We ran DFT (PBE) on ZrMo$_2$HfSi$_4$ (Pmm2, no. 25) (at 4 GPa) and found that its calculated energy gap is 0.00 eV.

We ran MACE-MPA-0+D3(BJ) (machine-learned potential) on In$_2$S$_3$ (I4$_1$/amd, no. 141) (-1.5% biaxial strain in the (001) plane) and found that its volume is 23.4 Å³ per atom. In experiments on unstrained In2S3 (I41/amd), the volume is 23.49 Å³/atom (293 K, diffraction).

We ran WC on Zr$_3$Al (Pm$\bar{3}$n, no. 223) and found that its E$_f$ is -0.26 eV per atom.

We ran DFT (PBE) on GdAlO$_3$ (R$\bar{3}$c, no. 167) (+2% uniaxial strain along [1-100]) (remark: doubtful: the cells may differ in a second way, such as a distortion that only some of them made, so their differences needn't come from the stated change) and found that its calculated energy gap is 2.97 eV. When unstrained GdAlO3 (Pnma) is measured, the optical gap is 7.08 eV (host exciton energy).

When marcasite FeS2 (Pnnm) (-1% biaxial strain in the (001) plane) is calculated with r2SCAN meta-GGA, the lowest optical phonon frequency at Γ (imaginary shown as negative) is 214.3 cm⁻¹.

We ran revPBE on ordered Sn$_{0.75}$Ge$_{0.25}$O$_2$ (P2, no. 3) (remark: doubtful: it includes the strain energy of another functional's geometry) and found that its E$_f$ is -1.40 eV per atom.

When Ti$_2$NbMoS$_8$ (C2/m, no. 12) is calculated with GFN1-xTB (tight binding), the volume is 17.5 Å³ per atom.

We ran DFT-LDA on a sheet of WMo3O12 (-2% biaxial strain in its plane) (remark: doubtful) and found that its electron affinity χ is 7.61 eV.